First-principles data

1. ZrO2 in Pca21: MACE-MPA-0+D3(BJ) (machine-learned potential) mean atomic volume 11.6 Å^3/atom [observed: volume = 11.28 Å³/atom (diffraction)]
2. ScMo2Ga4 in I4/mmm: GGA-PBEsol mean atomic volume 16.0 Å^3/atom
3. TiSiO4 in Cmmm, orthorhombic: r²SCAN mean atomic volume 9.1 Å^3/atom
4. yttrium aluminum indium nitride Y2Al3In3N8 in R-3m, rhombohedral: GGA-PBEsol mean atomic volume 11.4 Å^3/atom
5. GaAl2As2P in P3m1, trigonal: GGA-PBEsol mean atomic volume 22.0 Å^3/atom
6. ZnCdTiSnO6 in R3: LDA mean atomic volume 11.2 Å^3/atom
7. NbNO in I4_1md, tetragonal: GGA-PBE mean atomic volume 13.5 Å^3/atom [observed: NbNO (P21/c): volume = 10.65 Å³/atom (diffraction)]
8. ordered TaSe1.5S0.5 in P3m1, trigonal: rev-vdW-DF2 mean atomic volume 21.5 Å^3/atom